Simulation summary

Within LDA (VWN), MoReS$_2$Se$_2$ (P$\bar{6}$m2) is found to have a calculated band-gap energy of 0.0 eV. Within PBEsol, CrO$_{12}$TeW$_2$ (Imm2) is found to have a volume per atom of 13 Å3/atom. Within PET-OMat-S (machine-learned potential), Hf$_2$O$_8$SiZr (I$\bar{4}$m2) (-0.75% biaxial strain in the (001) plane) is found to have an E$_{strain}$ of 1.551 meV/atom and a mean in-plane normal stress in the tension-positive convention of -2.683 GPa. Within revPBE, CdHgZn2S4 (P3m1) is found to have a calculated direct band gap of 0.796 eV. GeN$_2$Zn (R3m) (+2% uniaxial strain along [0001]) was studied in PBEsol, where its min. optical phonon freq. at Γ (imag. as negative) equals 120.5 cm⁻¹. forsterite (Mg$_2$O$_4$Si) (Pnma) (at 5 GPa) was studied in rigid-ion Morse (force field), where its volume per atom equals 10 Å3/atom. When Mg2O4Si (Pnma) at ambient pressure is measured, the volume is 10.33 Å³/atom (298 K, diffraction). RhCo (R-3m) was studied in LDA, where its magnetic moment per atom equals 0.7 μ_B/atom. Within HSE06@PBE, ordered GeS$_{0.25}$Se$_{0.75}$ (Pm) (+1% uniaxial strain along [001]) (remark: doubtful: the step to a band edge, which was taken from another method's bands, may not hold here) is found to have a calculated direct band gap of 1.508 eV. ScGaSi2O7 (C2) was studied in PBEsol, where its avg. NN distance at the Ga site (6 neighbors) equals 2.004 Å. the thallium manganese cobalt iodide Tl$_2$MnCoI$_6$ (P$\bar{3}$m1) was studied in PBE, where its density of states within about 0.2 eV of the Fermi energy equals 0.755 states/eV per atom, its spin polarisation of the electronic states near the Fermi level equals -50.58 % and its highest spin magnetic moment among all atomic sites equals 4.233 μ_B. ordered Sn$_{0.2}$Ge$_{0.2}$Si$_{0.6}$ (R3m) was studied in PBE, where its volume per atom equals 24 Å3/atom. Within PBEsol, FeB-type BMn is found to have a magnetic moment per atom of 0.9 μ_B/atom. Experiment gives it a saturation moment per atom of 0.96 μB (0 K).